Simulation summary

When SrZrAu2 [P4/mmm] is calculated with vdW-DF2, the V/N is 25.6 Å³/atom.

When ScPdIn5 [P4/mmm, #123] is calculated with r²SCAN, the V/N is 22.3 Å³/atom.

When HfB2 (P6/mmm) is measured, the volume is 9.90 Å³/atom (diffraction). We ran r²SCAN on AlB2-type HfB2 [P6/mmm] and found that its V/N is 9.9 Å³/atom.

We ran GGA-PBEsol on MgCaZn3Te5 [Imm2, #44] and found that its V/N is 31.6 Å³/atom.

In experiments on LaInO3 (Pnma), the volume is 13.97 Å³/atom (295 K, diffraction). When orthorhombic LaInO3 [Pnma] is calculated with vdW-DF3-opt2, the V/N is 14.1 Å³/atom.

We ran r²SCAN on Ba2CaSiO [C2/m, #12] and found that its V/N is 27.7 Å³/atom.

When K5AuBi2 [R-3m] is calculated with r²SCAN, the V/N is 38.6 Å³/atom.

We ran GFN1-xTB (tight binding) on ordered Ga0.8Al0.2N [I-4m2, #119] (external pressure of 4 GPa) and found that its V/N is 12.3 Å³/atom.

When ordered Mg0.5Zn0.5Zr3O [Fm-3m, #225] is calculated with r²SCAN, the V/N is 17.7 Å³/atom.

We ran PET-OMAD-S (machine-learned potential) on InGaAlN3 [P3m1] and found that its V/N is 12.4 Å³/atom.

When W2GaC [P63/mmc, #194] (external pressure of 6 GPa) is calculated with revTPSS, the V/N is 12.6 Å³/atom.

We ran AM05 on HfPtPdAg [I-4m2, #119] and found that its V/N is 16.0 Å³/atom.

We ran PET-MAD-S 1.6 (machine-learned potential) on Pb3SiGe4 [Pmm2, #25] and found that its V/N is 29.1 Å³/atom.

When InLaPt4 [F-43m, #216] is calculated with r²SCAN, the V/N is 19.0 Å³/atom.

We ran r²SCAN on YSO [Cmce, #64] and found that its V/N is 16.6 Å³/atom.

When ordered Sn0.5Ge0.5 [R-3m, #166] (under biaxial strain of +2% in the (0001) plane) is calculated with GGA-PBEsol, the V/N is 29.6 Å³/atom.

When AlAsO4 (P3121) is measured, the volume is 13.68 Å³/atom (diffraction). We ran r2SCAN+D4 on aluminum arsenate [Cmcm, #63] and found that its V/N is 10.3 Å³/atom.

When Cs2CdZrO4 [I-4, #82] is calculated with r2SCAN+D3(BJ), the V/N is 21.4 Å³/atom.

We ran GAM on AgAuCdGeTe4 [I-4, #82] and found that its V/N is 35.2 Å³/atom.

We ran TM on Sn3TaC [Pm-3m] and found that its V/N is 19.2 Å³/atom.

Measurements on SbTaO4 (Pnna) find a volume of 13.37 Å³/atom (diffraction). We ran MACE-MPA-0+D3(BJ) (machine-learned potential) on SbTaO4 [Pnc2, #30] and found that its V/N is 13.6 Å³/atom.

We ran r2SCAN+rVV10 on ordered Cd0.5Hg0.5S0.5Te0.5 [Pmm2, #25] (under biaxial strain of +0.8% in the (001) plane) and found that its V/N is 29.7 Å³/atom.

When B3PAsSb [P3m1, #156] is calculated with PET-MAD-S 1.6 (machine-learned potential), the V/N is 14.4 Å³/atom.

When InBSb2 [P-4m2, #115] is calculated with PET-OMat-S (machine-learned potential), the V/N is 26.4 Å³/atom.